compound  symmetry  case  measured  functional  remark  volume per atom [Å3/atom]
ordered Hf0.5Zr1.5O  C2/m  -  -  SevenNet-0 (machine-learned potential)  doubtful: it relaxed to a cell whose proportions differ from the given one's by over 8%  16.2
Ta2Mo2CN  Imm2  -  -  PBEsol  -  12.6
D022 VNi3  -  -  volume 11.14 Å³/atom (diffraction)  HSE06  -  10.8
HfTi2V6Mn3  Immm  -1.2% biaxial strain in the (001) plane  -  PBEsol  -  13.1